Computed values

At the PBEsol level, ScSi₂TaO₈ (space group No. 119) shows a lowest optical phonon frequency at Γ (imaginary shown as negative) of 134.3 cm-1, a mean electronic dielectric constant ε∞ of 4.393, a n_avg (long-wavelength limit, mean over directions) of 2.096 and a birefringence (ne − no) of 0.062. According to PBEsol, Cs6OCl4 (space group R-3c) (-1% uniaxial strain along [0001]) has an average transverse strain of 0.272 %. At the PBEsol level, niobium pentoxide (Nb₂O₅) (space group No. 10) shows a crystallographic density Dx of 4.590 g/cm^3, an average nearest-neighbour interatomic distance of 1.920 Å, an a-axis length of 3.836 Å, a lattice parameter b of 3.848 Å, a lattice parameter c of 6.748 Å and a β (conventional cell) of 105.1 degrees. In the lab, it shows a density of 4.55 g/cm³ (H-Nb2O5) and a = 21.08, b = 3.83, c = 19.33 Å (298 K, powder X-ray diffraction, on the paper's own axes). According to PBE+D3(BJ), α-HgI2 (space group P42/nmc) (-2.4% biaxial strain in the (001) plane) (remark: doubtful) has a mean electronic dielectric constant ε∞ of 6.291 and a n_avg (long-wavelength limit, mean over directions) of 2.508. When unstrained HgI2 (P42/nmc) is measured, the refractive index is 2.5 (at 589 nm).